Computed values

[MACE-MPA-0 (machine-learned potential)] trigonal YScAlN3 (yttrium scandium aluminum nitride) (P3m1): c44 = 111.6 GPa, isotropic Poisson ratio (VRH) = 0.252, v_L (polycrystal) = 8.172 km s⁻¹, transverse acoustic velocity v_T in polycrystalline form = 4.706 km s⁻¹, Debye temperature from elastic constants = 688.2 K
[r²SCAN] monoclinic ordered CdSe0.25Te0.75 (C2/m): atomic volume = 27 Å3/atom
[LAK] hexagonal PbSrTi2O6 (lead strontium titanium oxide) (P-6m2): calculated minimum direct band gap = 2.184 eV
[r²SCAN] tetragonal PtS (platinum sulfide) (P42/mmc), +1.5% biaxial (001) strain at constant perpendicular cell length (remark: without LO-TO splitting): maximum zone-center phonon frequency (no LO-TO splitting) = 457 cm⁻¹
[revPBE] alpha-cristobalite SiO2 (P41212): atomic volume = 16 Å3/atom; vs experiment: volume 14.40 Å³/atom (338 K, diffraction)
[PBEsol] 2H delafossite AgAlO2: atomic volume = 11 Å3/atom; vs experiment: volume 11.09 Å³/atom (diffraction)
[RPBE+D3] WZ AlAs: min. optical phonon freq. at Γ (imag. as negative) = 68.89 cm⁻¹
[r²SCAN] trigonal VMoSeTe3 (P3m1), same cell size and shape as WMoSeTe3: magnetization M = 0.2 μB per atom
[PET-MAD-S 1.6 (machine-learned potential)] tetragonal intermetallic Ni3Al5 (P4/mmm), (001) biaxial strain, ε = -1%: atomic volume = 13 Å3/atom
[r²SCAN] WMoN2 (P3m1), -3% biaxial strain in the (10-10) plane (remark: doubtful: the k-mesh, or the interpolation on it, may be too coarse): average v_F = 3.475 10⁵ m/s
[SevenNet-0 (machine-learned potential)] tetragonal ordered GaP0.5Sb0.5 (P4/mmm): atomic volume = 21 Å3/atom
[LDA (VWN)] monoclinic Sb2RuFeO6 (C2/m): magnetization M = 0.4 μB per atom
[optB86b-vdW] rhombohedral PbSnAs2 (lead tin arsenide) (R3m): atomic volume = 34 Å3/atom
[HSE06@PBE] cubic perovskite KMgF3 (Pm-3m), -0.5% biaxial strain in the (110) plane: calculated minimum direct band gap = 9.512 eV
[r²SCAN] rhombohedral InWO2 (indium tungsten oxide) (R-3m) (remark: doubtful): average v_F = 6.826 10⁵ m/s
[PET-OMAD-S (machine-learned potential)] rhombohedral PdHfO3 (palladium hafnium oxide) (R-3), uniaxial strain ∥ [0001]: +2%: strain energy = 1.431 meV per atom, σ_uniaxial (tensile > 0) = 1.838 GPa
[SevenNet-l3i5 (machine-learned potential)] cubic KHgCl3 (potassium mercury chloride) (Pm-3m): formation energy = -1.1 eV per atom; vs experiment: KHgCl3 (phase not stated): formation enthalpy -671.1 kJ/mol
[LDA (VWN)] AgScF4 (R-3m) (remark: doubtful): direction-averaged hole mass m_h (harmonic mean) = 4.499 m0
[SCAN] orthorhombic TaGeSi (Fdd2), uniaxial strain ∥ [100]: +1.5%, transverse dimensions constant: electronic DOS in a window of about ±0.2 eV centered on the Fermi energy = 0.278 states/eV per atom
[Tersoff (force field)] monoclinic Si7C (C2/m), (001) biaxial strain, ε = +1.5%: atomic volume = 17 Å3/atom
[r²SCAN] rock-salt NaCl (Fm-3m): direction-averaged hole mass m_h (harmonic mean) = 1.323 m0
[PBE+D3(BJ)] trigonal ordered In0.5Al0.25Ga0.25S0.25Se0.75 (P3m1): direction-averaged hole mass m_h (harmonic mean) = 0.248 m0
[SevenNet-l3i5 (machine-learned potential)] Mn3TlTe3 (P63/m): atomic volume = 24 Å3/atom
[CHGNet 0.3.0 (machine-learned potential)] MoSeTe, nanosheet, biaxially strained in plane by -1.5%: strain energy = 3.043 meV per atom, mean in-plane 2D stress (positive = tensile) = -1.008 N/m
[PBEsol] monoclinic SnPtCo2O4 (tin platinum cobalt oxide) (C2/m), +1.6% biaxial (001) strain at constant perpendicular cell length: nearest-neighbor distance averaged over all atoms = 1.961 Å, minimum first-shell distance around Co = 1.881 Å, longest center-to-vertex distance in the Co coordination polyhedron = 1.936 Å
[r²SCAN] rock-salt AlSb (remark: without LO-TO splitting): maximum zone-center phonon frequency (no LO-TO splitting) = 162 cm⁻¹; vs experiment: AlSb (F-43m): highest zone-centre phonon 319 cm⁻¹ (infrared reststrahlen reflectivity)
[LDA] orthorhombic ordered AlP0.25As0.5Sb0.25 (Pmm2): m_e* = 0.26 m0
[PBEsol] rhombohedral ordered Ba0.5Sr0.5TiO3 (R3m): static relative permittivity = 136; vs experiment: Ba0.5Sr0.5TiO3 (alloy, Pm-3m): static permittivity 1994 (ceramic, 298 K, at 100 MHz)
[PBE] hexagonal ZnS (zinc sulfide) (P63/mmc): relative energy vs. the R3m polymorph = 337.8 meV per atom
[LDA] HfTi2 (C2/m), -1.2% uniaxial strain along [001]: calculated band-gap energy = 0.0 eV
[PBE+D3(BJ)] BiSbSe3 (Pnma), -3% uniaxial strain along [010]: calculated minimum direct band gap = 0.847 eV
[r²SCAN] 2H-SiC, +1.5% biaxial (0001) strain at constant perpendicular cell length (remark: without LO-TO splitting): maximum zone-center phonon frequency (no LO-TO splitting) = 830 cm⁻¹; vs experiment: unstrained SiC (3-layer polytype, F-43m): highest zone-centre phonon 795 cm⁻¹ (Raman)